Simulation summary

According to r²SCAN+rVV10, AlCd4PTe4 (P2_1) has an average volume per atom of 31.1 Å³ per atom.

According to r²SCAN+rVV10, CoS2 (Pnnm) has an average volume per atom of 14.2 Å³ per atom. Measurements on CoS2 (Pa-3) find a volume of 14.16 Å³/atom (295 K, diffraction).